optB88-vdW run on tetragonal sodium indium telluride NaInTe2 [I4/mcm, tetragonal] finished: lattice parameter along the a axis = 8.334 angstrom, lattice parameter c = 7.257 angstrom [observed: a = 8.33 Å]